DFT results

1. S4SnSr2 [Ama2], biaxial ε_∥ = +1.2%, (010) plane: PBEsol lattice parameter along the a axis 10.07 Å, length of lattice vector b 10.15 Å, c 7.295 Å, ρ 3.763 g/cm3, average nearest-neighbor distance 2.551 Å, distance from sulfur to the closest atom in its first coordination shell 2.401 Å; vs expt.: S4SnSr2 (Ama2): a = 9.977, b = 10.311, c = 7.243 Å (powder X-ray diffraction, on the paper's own axes); unstrained S4SnSr2 (orthorhombic): density = 3.66 g/cm³ (calculated from larger X-ray cell)
2. Al2Ga3InSb6 [Cm], [100] axis strained uniaxially by -0.8%: PET-OMat-S (machine-learned potential) V/N 24.8 Å3/atom
3. MoN2Ti3 [Imm2], [001] axis strained uniaxially by +3%: PET-OMat-S (machine-learned potential) V/N 12.8 Å3/atom
4. B4N3P [R-3m]: r²SCAN+D3(BJ) V/N 11.1 Å3/atom
5. BrFRb2 [P4/mbm], at 4 GPa: PBE lattice parameter along the a axis 7.528 Å, c 3.763 Å, ρ 4.202 g/cm3, average nearest-neighbor distance 2.852 Å, distance from fluorine to the closest atom in its first coordination shell 2.689 Å, maximum first-shell F–neighbour separation r_max 2.689 Å
6. B6Mg2W [P6/mmm], biaxial ε_∥ = +1%, (0001) plane: PBEsol (remark: doubtful) energy difference ΔE with respect to the unstrained lattice 3.473 meV per atom
7. ordered Si0.5Ge0.5 [I-4m2]: PBEsol bulk elastic modulus 82 GPa
8. LiO2V [R-3m], [0001] axis strained uniaxially by -1%: PBEsol softest optical mode frequency at q = 0 (negative if unstable) 287.5 cm^-1